First-principles data

Y₃Ag₃SnSe₈ (R-3m), Pb incorporated on the Ag sublattice, 1 of 6 replaced | r2SCAN+rVV10+SOC (remark: doubtful: it includes the strain energy of another functional's geometry) | substitution energy E_sub: -0.62 eV
ScInN₂ (Pmmm), neutral Li at an interstitial site, 24-atom supercell, elemental reference states | r2SCAN+D3(BJ) | formation energy E_f: 2.50 eV
K₈Au₂TeCl₅ (Cmmm), two solute atoms far from each other | M11 | total magnetization of the cell: 2 μ_B | maximum local spin moment: 0.559 μ_B
TaRuNi₄ (F-43m), neutral Ru-on-Ta antisite defect, 24-atom supercell, elemental reference states | GGA-PBEsol | formation energy E_f: 2.06 eV
TbAg₂Si₂(100) surface (I4/mmm), 4.1 Å thick | PBEsol+SOC | magnetic moment: 1.17 μB per atom
triclinic BiNbO₄ | v2-sregTM | computed largest energy gap near the Fermi level: 2.893 eV | computed energy separation between the highest filled and lowest empty states: 2.893 eV [observed: band gap 3.36 eV (powder, diffuse reflectance)]
MgSc₂Ni (P4/mmm), Zn incorporated on the Mg sublattice, 1 of 8 replaced | r²SCAN | N(E) within ~0.4 eV of E_F: 0.702 states/eV per atom
Hf₄Cr₃C₂N₅ (R3m) | r²SCAN | N(E) within ~0.4 eV of E_F: 0.318 states/eV per atom | electron spin polarization in an energy window around E_F: 14.04 % | maximum local spin moment: 2.403 μ_B
CaTl₃ (Pm-3m), neutral Tl monovacancy, Ca-rich environment, 32 atoms per supercell | PET-MAD-S 1.6 (machine-learned potential) | formation energy E_f: 0.34 eV
LuAuAl (P31m), neutral Al interstitial, 27-atom cell | r²SCAN | maximum atomic displacement in the host lattice: 0.774 Å
Mg₃HgS₄ (Cmmm), neutral Mg monovacancy (site 2 of 2), 32 atoms per supercell | r²SCAN | average outward relaxation of the first-neighbor shell around the defect: 0.149 Å | maximum atomic displacement in the host lattice: 0.264 Å
La₆As₂SeS₃ (C2/m), neutral S monovacancy (site 1 of 2), 36-atom supercell, elemental reference states | HSE (remark: doubtful: it includes the strain energy of another functional's geometry) | formation energy E_f: 5.01 eV
Ti4CO5 (C2/m), (100) surface, 6.1 Å film | LDA+U | WF: 3.33 eV
W₄GeSi₇ (P4mm), As incorporated on the Si sublattice (site 4 of 5), 1 of 28 replaced | HSE | N(E) within ~0.4 eV of E_F: 0.095 states/eV per atom
Al₇As₄Sb₃ (Imm2), neutral H at an interstitial site, 70 atoms per supercell | GGA-PBEsol | computed largest energy gap near the Fermi level: 0.805 eV | computed energy separation between the highest filled and lowest empty states: 0.000 eV [observed: Al7As4Sb3 (alloy, F-43m): band gap 1.64 eV (film, photocurrent spectrum)]
CrRh₃ (Pm-3m), Ti incorporated on the Cr sublattice, 1 of 8 replaced | PBEsol+DMFT | largest long-lived d-shell local moment in the paramagnetic state: 1.659 μ_B | max. d-shell μ_inst: 2.635 μ_B
YFe2GeP (I4mm), (100) surface, 3.9 Å film | PBEsol+SOC | E_surf: 2.05 J/m^2
MgHf₃ZrN₅ (Cm) | r²SCAN | average bond length from Hf to its 6 closest atoms: 2.246 Å | average bond length from Zr to its 6 closest atoms: 2.274 Å
Ti₃TaIn₂ (P-3m1) | OFR2 (remark: doubtful: it includes the strain energy of another functional's geometry) | heat of formation: -0.17 eV/atom
Ti₃ZnAl₂(110) surface (P4/mmm), 7.9 Å thick | vdW-DF2 | computed E_g: 0.00 eV
Ti₄C₃Bi(11-20) surface (R-3m), 4.7 Å thick | r²SCAN | N(E) within ~0.2 eV of E_F: 0.507 states/eV per atom
LiScTi2O6 (R3), neutral Li vacancy, 40-atom cell, from the pure elements | r²SCAN | formation energy E_f: 5.76 eV
HfTi4N5 (I4/mmm), (110) surface, 4.3 Å film | TM | WF: 2.76 eV
Mo₄Al₃ (I4/mmm) | GGA-PBEsol | N(E) within ~0.4 eV of E_F: 0.541 states/eV per atom